Calculated properties

Cd-Sn compound Cd5Sn3 (space group P4/mmm, no. 123)
functional: DFT-r2SCAN
a-axis length: 3.258 Å
c-axis lattice parameter: 18.16 Å
theoretical density: 7.910 g/cc
average nearest-neighbour interatomic distance: 3.174 Å

LiNbO3-type ZnSnO3 (space group R3c)
functional: DFT-PBEsol
a-axis length: 5.286 Å
c-axis lattice parameter: 14.03 Å
theoretical density: 6.812 g/cc
average nearest-neighbour interatomic distance: 2.009 Å
observed: a = 5.262, c = 14.003 Å (powder)

C11H20N2O3 (space group P1, no. 1), 4 GPa
functional: r²SCAN+D3(BJ)
a-axis length: 5.533 Å
unit-cell parameter b: 6.736 Å
c-axis lattice parameter: 7.095 Å
theoretical density: 1.528 g/cc
average nearest-neighbour interatomic distance: 1.124 Å
shortest H nearest-neighbour distance: 1.065 Å
observed: C11H20N2O3 (P1): a = 6.006, b = 6.878, c = 7.972 Å (single crystal, 298 K, single-crystal X-ray diffraction, on the paper's own axes)

C6H6N2O4S (space group Cc), at 1.5 GPa
functional: HSE06+D3
a-axis length: 7.230 Å
unit-cell parameter b: 14.13 Å
c-axis lattice parameter: 7.011 Å
theoretical density: 1.879 g/cc
average nearest-neighbour interatomic distance: 1.179 Å
shortest C nearest-neighbour distance: 1.079 Å